First-principles data

wurtzite CdTe (space group P63mc) by PET-OMAD-S (machine-learned potential) => elastic constant C44 11.52 GPa, Poisson's ratio (Hill average) 0.354, longitudinal speed of sound in a polycrystal 3.153 km/s, transverse speed of sound in a polycrystal 1.498 km/s, elastic Debye temperature 154.4 K [measured: CdTe (F-43m): Poisson's ratio 0.4; CdTe (sphalerite, F-43m): Debye temperature 163 K (0 K); CdTe (zincblende, F-43m): longitudinal speed of sound 3.35 km/s, transverse speed of sound 1.7 km/s (300 K)]
AlAs, +3% strain along [110], no Poisson relaxation by GW (G₀W₀@PBE) => calculated smallest direct gap 2.337 eV [measured: unstrained AlAs (zincblende, F-43m): smallest direct gap 3.03 eV (300 K, excitonic gap, high impurity content, photoluminescence)]
tetragonal BaO2 (space group I4/mmm) by PBE+D3(BJ) => hole mass (harmonic mean over directions) 2.893 m_e
CsCl-type RuGa by DFT-PBE => elastic constant C44 109.4 GPa, Drude plasma energy (mean over directions) 7.308 eV, resistivity times mean free path, ρλ (mean over directions) 5.830 10⁻¹⁶ Ω m², Poisson's ratio (Hill average) 0.304, longitudinal speed of sound in a polycrystal 5.652 km/s, transverse speed of sound in a polycrystal 2.997 km/s
Hf2RuC (space group P63/mmc) by DFT (r2SCAN) => density of states within about 0.2 eV of the Fermi level 0.599 states/eV per atom
rock-salt YS (space group Fm-3m) by PET-OMAD-S (machine-learned potential) => volume 20.3 Å³ per atom [measured: volume 20.65 Å³/atom (diffraction)]
HfMoC (space group P3m1) by DFT-PBEsol => resistivity times mean free path, ρλ (in the basal plane) 17.27 10⁻¹⁶ Ω m², resistivity times mean free path, ρλ (along c) 21.12 10⁻¹⁶ Ω m²
C15 LuRh2 by PET-OMAD-S (machine-learned potential) => bulk modulus 170 GPa
C (space group Fd-3m), -1.6% biaxial strain in the (001) plane by AIREBO (force field) => energy relative to the unstrained cell 11.29 meV/atom, mean in-plane stress, positive in tension -20.66 GPa
cubic perovskite CsCdF3 (space group Pm-3m), (001) plane strained biaxially by +2%, remaining dimensions unchanged by DFT (r2SCAN) => mean electron mass 0.43 electron masses
In (space group I4/mmm), under biaxial strain of +0.5% in the (001) plane by PET-OMAD-S (machine-learned potential) (remark: doubtful) => energy relative to the unstrained cell 0.022 meV/atom, mean in-plane stress, positive in tension 0.021 GPa
layered LiNbO2, pressurized to 4 GPa by optB86b-vdW => mean electron mass 1.63 electron masses
HfTiNbN3 (space group I4mm) by PW91 (remark: doubtful: it includes the strain energy of another functional's geometry) => energy of formation -1.50 eV per atom
rock salt MgS (space group Fm-3m), ε_[001] = +1%, uniaxial by DFT-PBEsol => longitudinal speed of sound in a polycrystal 7.447 km/s, transverse speed of sound in a polycrystal 4.492 km/s, elastic Debye temperature 569.8 K
CaCd (space group Pm-3m), in the unit cell of SrCd by DFT-PBEsol => elastic Debye temperature 197.5 K
β-cristobalite SiO2 (space group I-42d), pressurized to 4 GPa by PET-OMat-S (machine-learned potential) => volume 13.5 Å³ per atom [measured: SiO2 (P3221) at ambient pressure: volume 13.03 Å³/atom (diffraction)]